First-principles data

crystal  space group  case  method  remark  average volume per atom [Å^3/atom]  experimental value
ordered W₀.₂₅Mo₀.₇₅Se₀.₂₅Te₁.₇₅  P3m1, trigonal  +1.5% biaxial strain in the (0001) plane  r²SCAN+rVV10  -  25.6  -
Sn2TiSiO8  I-4m2  -  PBEsol  -  11.4  -
YPtBi  F-43m  -  PBEsol  -  24.5  -
TaTe₄  P4/mcc, tetragonal  -  PET-OMAD-S (machine-learned potential)  -  28.8  TaTe4 (P4cc): volume 28.89 Å³/atom (diffraction)
MoO₄Se  Cmmm, orthorhombic  -  PBEsol  not the ground state  11.5  -
ordered Ba₀.₅Sr₀.₅TiO₃  Fm-3m, cubic  +3% biaxial strain in the (111) plane  PBE  -  13.3  -
CdMg₂O₆Zn₃  Cm, monoclinic  +1.5% uniaxial strain along [010]  PBEsol  -  12.6  -
NbSi₂V  Pmmm, orthorhombic  -  optB88-vdW  -  14.8  -
AgAl₃  C2/m, monoclinic  -0.8% biaxial strain in the (001) plane  EAM (force field)  -  16.5  -
GeHfO₄  P-4m2, tetragonal  -  MS2  -  10.5  GeHfO4 (I41/a): volume 10.34 Å³/atom (diffraction)
V6NiSi  Pm-3  -  MACE-MPA-0 (machine-learned potential)  -  12.6  -
Mg2TiSiO6  R3  at 9 GPa  RPBE  -  9.6  -
β-P₄S₅  -  -  SevenNet-l3i5+D3(BJ) (machine-learned potential)  doubtful: it relaxed to a cell whose proportions differ from the given one's by over 8%  21.8  volume 23.20 Å³/atom (diffraction)
GeS₄Sb₂  R-3m, rhombohedral  -0.5% biaxial strain in the (0001) plane  LDA  -  20.9  -
CaO₆PbTi₂  P4mm, tetragonal  at 2.5 GPa  MACE-MPA-0 (machine-learned potential)  -  12.3  -
Ca2FeMoO6  P21/c  +1.5% biaxial strain in the (010) plane  PET-MAD-S 1.6 (machine-learned potential)  -  11.0  unstrained Ca2FeMoO6 (P21/c): volume 11.52 Å³/atom (diffraction)
As₂In₃LiSe₂  P-4m2, tetragonal  -  PBEsol  -  27.0  -
AgFeO₂  R-3m, rhombohedral  -  PBEsol  -  10.8  volume 12.39 Å³/atom (diffraction)
As₂Cl₂CrZn₃  Cmm2, orthorhombic  -  MACE-MPA-0 (machine-learned potential)  -  21.3  -
wurtzite BeO  P6₃mc, hexagonal  +2.4% biaxial strain in the (10-10) plane  Tersoff (force field)  -  7.7  unstrained BeO (P63mc): volume 6.90 Å³/atom (diffraction)
CuMnO₂  P-1, triclinic  +1.2% biaxial strain in the (100) plane  PET-OMat-S (machine-learned potential)  -  12.3  unstrained CuMnO2 (C2/m): volume 11.38 Å³/atom (diffraction)
AlB₃N₃Sb  Pmm2, orthorhombic  -  r²SCAN+D3(BJ)  -  12.8  -
GeO2  I41/amd  -  PBEsol  -  10.5  GeO2 (P42/mnm): volume 9.26 Å³/atom (diffraction)
YF3  Pm-3m  -  PBE  -  20.9  YF3 (Pnma): volume 11.96 Å³/atom (diffraction)
C15 CaPd₂  Fd-3m, cubic  at 1.5 GPa  r2SCAN  -  18.6  -
CGe₃  P2/m, monoclinic  -1.2% biaxial strain in the (001) plane  r2SCAN  -  17.3  -
ordered PbTe₀.₅Se₀.₅  Pmc2₁, orthorhombic  -  vdW-DF-C09  -  31.7  -
BaHfO₆PbSr  F-43m, cubic  -  PBE  -  15.2  -
Ba₂GdInTe₅  Cmc2₁, orthorhombic  -  PBE+U  -  37.6  volume 35.32 Å³/atom (153 K, diffraction)
ZrCuPb2  P4/nmm  -  PBEsol  -  21.1  -
S₆SnWZr  P3m1, trigonal  -  rev-vdW-DF2  -  20.9  -
ordered Zr₀.₅Hf₀.₅O₂  P4/mmm, tetragonal  -  PBE+D3(BJ)-ATM  -  10.9  -